## Al₄P₂AsSb (P3m1)
PET-OMat-S (machine-learned potential) results
shear modulus (Hill average): 35.10 GPa
Young's modulus (Hill average): 89.34 GPa
elastic constant C11: 109.8 GPa
elastic constant C12: 41.71 GPa
elastic constant C13: 37.69 GPa
elastic constant C33: 138.0 GPa

## Sr₄Ga₆O₁₂Te (I4̄3m)
hybrid DFT (HSE06) results
theoretical band gap: 3.19 eV

## Fr2NbSeCl5 (I4mm)
PET-MAD-S 1.6 (machine-learned potential) results
volume: 31.9 Å³ per atom

## CuCrSe2 (R3m)
DFT-LDA results
remark: doubtful: it includes the strain energy of another functional's geometry
energy of formation: -0.23 eV per atom

## BaCuZn₂ (R3̄m)
PET-OMAD-S (machine-learned potential) results
energy of formation: -0.13 eV per atom

## Be₂CuGaS₄ (I4̄2m)
evGW0@PBEsol results
theoretical band gap: 3.46 eV

## LaPd₄Zn (Cmmm), biaxial ε∥ = -1.5%, (100) plane
AM05 results
density of states within about 0.2 eV of the Fermi level: 0.372 states/eV per atom

## Pd₃O₈ (R3̄)
DFT (r2SCAN) results
volume: 11.0 Å³ per atom

## In₃GaAl₂N₆ (P3m1)
r2SCAN+SOC results
energy of formation: -0.59 eV per atom

## Sn₂OF₂ (C2/m)
r2SCAN+rVV10 results
volume: 18.0 Å³ per atom
expt.: volume 18.87 Å³/atom (diffraction)

## SrCu2O2 (I41/amd), -1% uniaxial strain along [001]
mBEEF results
theoretical smallest direct gap: 2.223 eV
expt.: SrCu2O2 (I41/amd): band gap 3.2 eV (p-type)

## Nb2W (C2/m)
DFT (r2SCAN) results
volume: 17.2 Å³ per atom

## Cu₂PbSeTe₂ (Cmc2₁)
PET-OMat-S (machine-learned potential) results
bulk modulus: 44 GPa

## Sn₃NbGa₂N₂ (P3m1)
BEEF-vdW results
theoretical band gap: 0.00 eV

## NbMoN₂ (Pmc2₁)
SevenNet-0 (machine-learned potential) results
volume: 10.7 Å³ per atom

## CrNi₂ (P6₃/mmc)
hybrid DFT (HSE06) results
remark: doubtful: the cell isn't fully relaxed
net moment: 1.67 μB per atom

## MgBe2ZnSe4 (P-42m)
PET-OMat-S (machine-learned potential) results
bulk modulus: 60 GPa

## orthorhombic perovskite yttrium indium oxide, pressurized to 1.5 GPa
DFT (r2SCAN) results
longest distance from In to its first shell of neighbours: 2.201 Å
change in volume: -0.914 %

## silicon diselenide (P4₁2₁2)
DFT (r2SCAN) results
volume: 22.0 Å³ per atom
expt.: SiSe2 (Ibam): volume 28.28 Å³/atom (diffraction)

## RbCrS₂ (R3m), biaxial ε∥ = -2%, (101̄0) plane
DFT-LDA results
largest spin moment on one atom: 2.821 μB
energy relative to the unstrained cell: 7.162 meV/atom
mean in-plane stress, positive in tension: -2.926 GPa

## Ba₂MgSeO₆ (Fm3̄m)
hybrid DFT (HSE06) results
theoretical band gap: 2.89 eV

## rock-salt indium nitride, [110], [001] shear strain component = +6.75%
hybrid DFT (HSE06) results
remark: without LO-TO splitting
top optical phonon: 279 cm⁻¹
expt.: InN (F-43m): highest zone-centre phonon 457 cm⁻¹ (film, Raman scattering)

## BaAg₅ (P6/mmm)
DFT (r2SCAN) results
resistivity from phonons at 300 K (in the basal plane): 36.21 μΩ cm
resistivity from phonons at 300 K (along c): 12.14 μΩ cm
electron-phonon coupling constant λ: 0.535
electrons' mean free path at 300 K: 7.421 nm

## TaRu₃Ge₂ (P4/mmm), uniaxial strain ε = -0.8% along [001]
DFT (PBEsol) results
mean transverse strain: 0.313 %

## SrZn₂ (Cmmm)
r2SCAN+D3(BJ) results
remark: doubtful: the cell's symmetry or starting geometry may have kept it from a lower structure
volume: 24.4 Å³ per atom
expt.: SrZn2 (Imma): volume 24.28 Å³/atom (diffraction)

## Co8N (Fm-3m), +1.5% shear strain between [001] and [110]
hybrid DFT (HSE06) results
remark: doubtful: the cells may be in different spin or electronic states, so their differences needn't come from the stated change
density of states within about 0.2 eV of the Fermi level: 0.152 states/eV per atom
spin polarisation near the Fermi level: 11.81 %
largest spin moment on one atom: 2.026 μB
energy relative to the unstrained cell: -62.05 meV/atom
shear stress: 4.340 GPa

## SnSiO₄ (Pmn2₁), keeping the SnGeO₄ lattice
DD-RSH-CAM results
theoretical band gap: 4.53 eV

## NiRhAl₃ (Cmcm)
DFT (r2SCAN) results
theoretical band gap: 0.00 eV

## Cu₂ZnGeTe₄ (I4̄), uniaxial strain ε = -2% along [100]
HISS+SOC results
volume: 27.0 Å³ per atom

## CsAgO₂ (Pmmm)
DFT-LDA results
energy of formation: -0.90 eV per atom

## Ru3As7P5 (P1)
DFT (r2SCAN) results
theoretical smallest direct gap: 1.204 eV

## bismuth selenobromide (P6₃mc)
r2SCAN+D4 results
theoretical band gap: 1.60 eV
expt.: BiSeBr (Pnma): band gap 1.5 eV (experimental value quoted from Springer Materials)